PtCoGeSi (P21) by r2SCAN (remark: doubtful: it includes the strain energy of another functional's geometry) → formation energy per atom -0.2 eV per atom
I1 Mn2 P1 (#166) by PET-OMat-S (machine-learned potential) (remark: without LO-TO splitting) → highest phonon wavenumber at q = 0 (without LO–TO splitting) 384 cm^-1
Co1 Si1 V1 (#216) by PBEsol → lowest zone-centre optic mode frequency (negative when imaginary) 308.7 cm^-1
ordered MgS0.5Te0.5 (#123) by PBE → theoretical min. direct gap 1.248 eV
Cs2PbHgBr6 (P4/mmm) by PET-OMat-S (machine-learned potential) → average volume per atom 40 Å^3/atom
titanium sesquioxide (Ti2O3) (#160) by PBEsol → magnetization M 0.1 μB per atom
CsBiF6 (R-3), -0.5% biaxial strain in the (0001) plane by PET-OMat-S (machine-learned potential) → strain-induced change in total energy 0.074 meV/atom, mean biaxial stress (tension positive) -0.105 GPa
ordered W0.5Mo0.5Se0.5STe0.5, two-dimensional crystal, -0.8% uniaxial strain along a shortest lattice vector by PBEsol → in-plane transverse strain 0.152 %
LiSbOSe (R3m) by PBEsol → a-axis length 3.654 Å, c-axis lattice parameter 17.56 Å, ρ_calc 5.490 g cm⁻³, mean nearest-neighbor separation 2.470 Å
F4 Li1 Ni1 (#65) by LDA → lowest zone-centre optic mode frequency (negative when imaginary) 42.64 cm^-1
Cl1 Cs2 N1 Rb2 (#6) by PBE+D3(BJ) → theoretical band gap E_g 0.0 eV
BiGa2N3 (P3m1) by PBEsol (remark: doubtful: it includes the strain energy of another functional's geometry) → formation energy per atom 0.0 eV per atom
Hf1 O8 Sn3 (#121) by LDA → harmonic mean of the directional hole effective masses 2.253 m₀
Mo3 Ni2 Ru1 Si3 (#156), +0.5% biaxial strain in the (0001) plane by PBE → a-axis length 3.975 Å, c-axis lattice parameter 10.06 Å, ρ_calc 7.123 g cm⁻³, mean nearest-neighbor separation 2.408 Å, minimum first-shell distance around Ru 2.438 Å, largest Ru–ligand distance in the first coordination shell 2.563 Å
ordered Sn0.5Ge0.5Bi2Te4, two-dimensional crystal, +1% uniaxial strain in its plane, at right angles to a shortest lattice vector by PBEsol (remark: doubtful: the k-points may have missed a band edge, or a crossing of bands) → valence band maximum below the vacuum level 5.1 eV
copper(II) stannate (CuSnO3) (#148) by PBEsol → formation energy per atom -1.2 eV per atom
ordered Ge0.5Si0.5N (#156) by PBE+D3(BJ) → harmonic mean of the directional hole effective masses 0.526 m₀
Ga1 P1 S1 Zn1 (#160), -0.5% biaxial strain in the (0001) plane by WC → strain-induced change in total energy 0.546 meV/atom, mean biaxial stress (tension positive) -0.882 GPa
ordered ZnS0.75Te0.25 (#8), -3% biaxial strain in the (001) plane, other dimensions held by r2SCAN → theoretical min. direct gap 1.429 eV
Mo2 Re1 S6 (#156), +1.5% biaxial strain in the (0001) plane by PBE+D3(BJ) → strain along the (0001) plane normal -1.114 %
W2Nb3 (Fmmm) by rVV10 → N(E) within ~0.2 eV of E_F 0.841 states/eV per atom
Ag1 La3 S7 Si1 (#173), -1.5% uniaxial strain along [0001] by r2SCAN → average volume per atom 23 Å^3/atom [observed: unstrained Ag1 La3 S7 Si1 (P63): volume = 22.67 Å³/atom (293 K, diffraction)]
Al1 O3 Sc1 (#221) by revPBE → effective mass of electrons 0.65 m₀
copper gallium oxide (CuGaO2) (#156) by PBEsol → theoretical band gap E_g 0.0 eV [observed: CuGaO2 (delafossite): optical gap = 3.6 eV (direct absorption edge)]
anatase-type stannic oxide, -1.2% biaxial strain in the (001) plane by PBEsol → strain along the (001) plane normal 1.449 %
AlN, sheet by PBE0@PBE → electron affinity χ 1.8 eV
cubic cesium germanium tribromide (#221) by LAK → effective mass of electrons 0.15 m₀
Ca1 Fe1 Nb1 O6 Pb1 (#216) by PBE → ρ_calc 6.682 g cm⁻³, mean nearest-neighbor separation 2.122 Å, a-axis length 7.879 Å, average Pb-site bond length (12 nearest neighbors) 2.786 Å
Ge2 Pb1 Se4 Sn1 (#6) by rVV10 → a-axis length 4.524 Å, cell length b 4.149 Å, c-axis lattice parameter 11.67 Å, ρ_calc 5.968 g cm⁻³, mean nearest-neighbor separation 2.734 Å, β (conventional cell) 90.43 deg
Co1 O6 Zn5 (#156) by HSEsol → maximum local spin moment 2.661 μB
B2 AlRu (Pm-3m), on the lattice of TiRu by optB88-vdW (remark: without LO-TO splitting) → highest phonon wavenumber at q = 0 (without LO–TO splitting) 254 cm^-1
tetragonal PTO (#99) by PBEsol → G_H 46.76 GPa, aggregate Young's modulus Y (VRH) 117.7 GPa, elastic stiffness c11 249.9 GPa, elastic stiffness c12 104.2 GPa, elastic stiffness c13 75.06 GPa, elastic stiffness c33 51.55 GPa [observed: Young's modulus = 81 GPa (298 K), C11 = 237 GPa (tetragonal), C12 = 97 GPa (perovskite, 300 K, Brillouin scattering), C13 = 70 GPa (tetragonal), C33 = 70 GPa (single crystal, Brillouin scattering)]